Ge3SnSe2Te2 [No. 123] by PET-OMAD-S (machine-learned potential) (remark: without LO-TO splitting) → highest-frequency Γ mode without LO–TO splitting 153 cm-1
Pd7Al [No. 139] by GFN1-xTB (tight binding) (remark: without LO-TO splitting) → highest-frequency Γ mode without LO–TO splitting 195 cm-1
Nb2MoGe2 [No. 127] by DFT-PBEsol (remark: without LO-TO splitting) → highest-frequency Γ mode without LO–TO splitting 303 cm-1
nickel trialuminide [No. 47], +1.6% biaxial strain in the (001) plane by DFT-PBEsol (remark: without LO-TO splitting) → highest-frequency Γ mode without LO–TO splitting 397 cm-1
Ti6Ga2Se [No. 225] by DFT-HSE06 (remark: without LO-TO splitting) → highest-frequency Γ mode without LO–TO splitting 403 cm-1
Mn3Co4Pt [P-4m2] by SevenNet-0 (machine-learned potential) (remark: without LO-TO splitting) → highest-frequency Γ mode without LO–TO splitting 228 cm-1
Cu9In4 [No. 215] by DFT-PBEsol (remark: without LO-TO splitting) → highest-frequency Γ mode without LO–TO splitting 233 cm-1
Sr2UZnO6 [No. 225] by PBEsol+U (remark: without LO-TO splitting) → highest-frequency Γ mode without LO–TO splitting 798 cm-1
In2CuMnS4 [Amm2] by MACE-MPA-0 (machine-learned potential) (remark: without LO-TO splitting) → highest-frequency Γ mode without LO–TO splitting 290 cm-1
CaIn3 [No. 221] by DFT (LDA) (remark: without LO-TO splitting) → highest-frequency Γ mode without LO–TO splitting 193 cm-1
Ge7C [No. 6] by SevenNet-0 (machine-learned potential) (remark: doubtful: it relaxed to a cell whose proportions differ from the given one's by over 8%; without LO-TO splitting) → highest-frequency Γ mode without LO–TO splitting 544 cm-1
Cs2SCl4Br2 [I4/mmm] by PET-OMat-S (machine-learned potential) (remark: without LO-TO splitting) → highest-frequency Γ mode without LO–TO splitting 324 cm-1
SrScAgTe3 [No. 63] by MACE-MPA-0+D3(BJ) (machine-learned potential) (remark: without LO-TO splitting) → highest-frequency Γ mode without LO–TO splitting 195 cm-1
CoAu3Ni3 [Imm2] by EAM (force field) (remark: without LO-TO splitting) → highest-frequency Γ mode without LO–TO splitting 246 cm-1
TiTaCr2C4 [No. 166] by PET-OMat-S (machine-learned potential) (remark: without LO-TO splitting) → highest-frequency Γ mode without LO–TO splitting 654 cm-1
Pd4NiCuGa2 [No. 123] by DFT-HSE06 (remark: without LO-TO splitting) → highest-frequency Γ mode without LO–TO splitting 232 cm-1
β-indium(II) selenide [No. 194], +2% uniaxial strain along [0001], other dimensions held by HSE06+D3 (remark: without LO-TO splitting) → highest-frequency Γ mode without LO–TO splitting 229 cm-1; vs experimental value: unstrained InSe (P63/mmc): highest zone-centre phonon = 227 cm⁻¹ (micro-Raman at room temperature)
Hf5In2N3 [No. 166] by PET-OMat-S (machine-learned potential) (remark: without LO-TO splitting) → highest-frequency Γ mode without LO–TO splitting 518 cm-1
CuCd2InS4 [No. 8] by MACE-MPA-0 (machine-learned potential) (remark: without LO-TO splitting) → highest-frequency Γ mode without LO–TO splitting 301 cm-1
PtPd6Au [No. 123] by EAM (force field) (remark: without LO-TO splitting) → highest-frequency Γ mode without LO–TO splitting 201 cm-1
Na2CaSiSe4 [No. 121] by PET-OMat-S (machine-learned potential) (remark: without LO-TO splitting) → highest-frequency Γ mode without LO–TO splitting 397 cm-1
V4Co4Zn3Cu [I4mm] by SevenNet-0 (machine-learned potential) (remark: without LO-TO splitting) → highest-frequency Γ mode without LO–TO splitting 262 cm-1
Nb2TaSiGe5 [No. 5] by PET-MAD-S 1.6 (machine-learned potential) (remark: without LO-TO splitting) → highest-frequency Γ mode without LO–TO splitting 332 cm-1
NiAuSn [F-43m] by SevenNet-0 (machine-learned potential) (remark: without LO-TO splitting) → highest-frequency Γ mode without LO–TO splitting 152 cm-1
Rh3CuZn4 [No. 63] by PET-OMat-S (machine-learned potential) (remark: without LO-TO splitting) → highest-frequency Γ mode without LO–TO splitting 253 cm-1
CsAgPdSe2 [No. 44] by MACE-MPA-0 (machine-learned potential) (remark: without LO-TO splitting) → highest-frequency Γ mode without LO–TO splitting 220 cm-1
ScSiTe3 [P-31m] by DFT (LDA) (remark: without LO-TO splitting) → highest-frequency Γ mode without LO–TO splitting 518 cm-1
Li2HgSiS3Se [Cm] by DFT-PBEsol (remark: without LO-TO splitting) → highest-frequency Γ mode without LO–TO splitting 520 cm-1
Ca3AlO4F [No. 140] by SevenNet-l3i5 (machine-learned potential) (remark: without LO-TO splitting) → highest-frequency Γ mode without LO–TO splitting 752 cm-1
Ba2WGaO6 [Fm-3m] by PET-MAD-S 1.6 (machine-learned potential) (remark: without LO-TO splitting) → highest-frequency Γ mode without LO–TO splitting 723 cm-1
LaMgPS [R-3m] by DFT-r2SCAN (remark: without LO-TO splitting) → highest-frequency Γ mode without LO–TO splitting 338 cm-1
Mg7Se6Te [No. 160] by SevenNet-l3i5 (machine-learned potential) (remark: without LO-TO splitting) → highest-frequency Γ mode without LO–TO splitting 304 cm-1